| Formula | Symmetry | System | Functional | Remark | Average volume per atom [Å^3/atom] | experiment |
|---|---|---|---|---|---|---|
| Cs2CdS2 | Ibam | - | hybrid DFT (HSE06) | - | 35.5 | - |
| rock-salt SrO | Fm-3m | - | revTPSS | - | 17.4 | volume = 17.01 Å³/atom (diffraction) |
| GaAlBAs2P | P1 | P1 order with 56% unlike pairs | DFT (PBEsol) | doubtful: it relaxed to a cell whose proportions differ from the given one's by over 8% | 18.6 | - |
| Nb5Ni2 | I4/mmm | at p = 4 GPa | r2SCAN+rVV10 | - | 15.5 | - |
| HfAg | P4/nmm | - | BLYP | - | 20.4 | - |
| HgCu5 | P4/mmm | - | DFT (r2SCAN) | - | 13.0 | - |
| CaV2O4 | Fd-3m | - | SevenNet-0 (machine-learned potential) | - | 12.6 | CaV2O4 (Pnma): volume = 10.54 Å³/atom (diffraction) |
| FePO4 | I41/a | at p = 6 GPa | HISS | - | 8.8 | FePO4 (P3121) at ambient pressure: volume = 13.73 Å³/atom (diffraction) |
| Ni3Se | Cmcm | - | DFT (PBEsol) | - | 11.9 | - |
| B4P2NSb | P3m1 | - | PET-OMAD-S (machine-learned potential) | - | 11.7 | - |
| Rb2PbBr2I2 | I4/mmm | - | PET-OMAD-S (machine-learned potential) | - | 44.6 | - |
| TiWAlC | P-6m2 | - | DFT (r2SCAN) | - | 13.4 | - |